1. SnSi2O6 in No. 21: rigid-ion Morse (force field) mean atomic volume 16.8 A^3/atom
2. HfSi3N4 in No. 123: optB88-vdW DOS within ~0.2 eV of EF 0.346 states/eV per atom
3. α-quartz GeO2 in P3221: GW (G₀W₀@PBEsol) calculated Eg (direct) 6.023 eV [experimental value: band gap 6.6 eV (hexagonal, quartz type)]
4. Sn3PO4F3 in No. 146: DFT (PBE) (remark: doubtful) mh* (harmonic average over directions) 3.933 m_0
5. delafossite silver indium oxide in No. 166: DFT (PBEsol) (remark: without LO-TO splitting) highest-frequency Γ mode without LO–TO splitting 600 cm-1 [experimental value: highest zone-centre phonon 614 cm⁻¹ (3-layer polytype, powder, Raman)]
6. NiIrDy2 in No. 225: DFT (PBEsol) mean atomic volume 18.6 A^3/atom
7. Sr3AsBi in Pm-3m, at 4.5 GPa: r2SCAN meta-GGA mean atomic volume 35.7 A^3/atom
8. PbSiCSn in No. 156: r2SCAN meta-GGA DOS within ~0.2 eV of EF 0.275 states/eV per atom
9. LiCl in P63mc, +1.5% shear strain between [0001] and [11-20]: GW (G₀W₀@PBE) calculated Eg (direct) 8.908 eV [experimental value: unstrained LiCl (NaCl structure, Fm-3m): band gap 9.4 eV]
10. W2MoSi6 in C222, +1.5% uniaxial strain along [100]: DFT (PBEsol) mean atomic volume 13.5 A^3/atom
11. spinel zinc gallate in No. 227, ε_[111] = +3%, uniaxial: GFN1-xTB (tight binding) mean atomic volume 11.9 A^3/atom
12. ZnMg2O3 in No. 71, (010)-plane biaxial strain: -1.6%: DFT (PBEsol) frequency of the lowest Γ-point optical mode (negative values denote imaginary frequencies) 175.1 cm-1, average ε∞ 3.744
13. VHfO4 in No. 115: PET-OMat-S (machine-learned potential) (remark: without LO-TO splitting) highest-frequency Γ mode without LO–TO splitting 670 cm-1
14. silica in No. 9: HSE06@PBE calculated Eg (direct) 7.426 eV [experimental value: SiO2 (P42/mnm): optical gap 8.75 eV (single crystal, 290 K, optical absorption threshold)]
15. rock-salt lithium iodide, (001)-plane biaxial strain: -1%: DFT (PBEsol) elastic strain energy 0.898 meV per atom, mean in-plane normal stress in the tension-positive convention -0.515 GPa
16. Li2AsBiO6 in No. 146: MACE-MPA-0 (machine-learned potential) G_VRH 24.18 GPa, E_Hill 64.53 GPa, elastic stiffness constant C11 192.9 GPa, elastic stiffness constant C12 91.36 GPa, elastic stiffness constant C13 7.20 GPa, elastic stiffness constant C33 80.27 GPa
17. Ag9InSnBi in P3m1: DFT-LDA DOS within ~0.4 eV of EF 0.329 states/eV per atom
18. Sn2ZrHfTe8, 2D sheet, biaxially strained in plane by +0.75%: DFT-LDA DOS within ~0.2 eV of EF 0.361 states/eV per atom
19. AgZr2 in No. 63: PET-OMAD-S (machine-learned potential) formation enthalpy -0.03 eV/atom
20. Ni3PtFe8 in No. 164, ε_[0001] = -0.75%, uniaxial: DFT (PBEsol) a-axis lattice constant 2.549 Å, cell length c 24.64 Å, density 9.797 g/cm^3, ⟨dNN⟩ 2.487 Å, minimum first-shell distance around Fe 2.466 Å, d_max from Fe to its first coordination shell 2.666 Å
21. ordered PtGe0.5Si0.5 in No. 11, in the unit cell of Ni2GeSi: DFT (PBEsol) DOS within ~0.2 eV of EF 0.214 states/eV per atom
22. Ti3La4O12 in No. 148: PW91 (remark: doubtful: it includes the strain energy of another functional's geometry) formation enthalpy -3.36 eV/atom
23. TlAuCs2I6 in No. 123, under 8 GPa: r2SCAN meta-GGA mean atomic volume 34.8 A^3/atom
24. PbRb2O3 in No. 36: mBJ calculated band gap Eg 2.55 eV
25. MnNaK3Cl6 in No. 167, treated as non-magnetic: PBE+U calculated band gap Eg 0.00 eV
26. Al3PAs2 in No. 44, ε_[010] = +2%, uniaxial: PET-OMAD-S (machine-learned potential) mean atomic volume 22.2 A^3/atom
27. bismuth oxyiodide, 2D sheet, ε = +3% along the shortest lattice translation, zero transverse strain: RPBE EA 4.62 eV
28. TiZr2HfSe8 in No. 160: DFT (PBEsol) formation enthalpy -1.00 eV/atom
29. ReMoSe4 in No. 187: PBE+D3(BJ) a-axis lattice constant 3.256 Å, cell length c 12.64 Å, density 8.558 g/cm^3, ⟨dNN⟩ 2.525 Å
30. ordered GaAs0.25P0.75 in No. 215, ε_[110] = +2.4%, uniaxial: DFT (PBE) density 4.251 g/cm^3, ⟨dNN⟩ 2.403 Å, minimum first-shell distance around As 2.454 Å, d_max from As to its first coordination shell 2.474 Å, mean transverse strain ε_trans -0.512 %
31. ZnBe3O4 in No. 38, ε_[010] = +2.25%, uniaxial: DFT (PBE) mh* (harmonic average over directions) 1.335 m_0, elastic strain energy 2.942 meV per atom, tension-positive uniaxial stress 5.078 GPa
32. Hf3SiO8 in P-43m, on the lattice of Hf3TiO8: DFT (PBE) Voigt-Reuss-Hill Poisson ratio ν_VRH 0.336, longitudinal sound speed in the polycrystalline material 5.920 km s⁻¹, speed of sound (shear waves, polycrystal) 2.946 km s⁻¹, elastic Debye temperature θD 444.4 K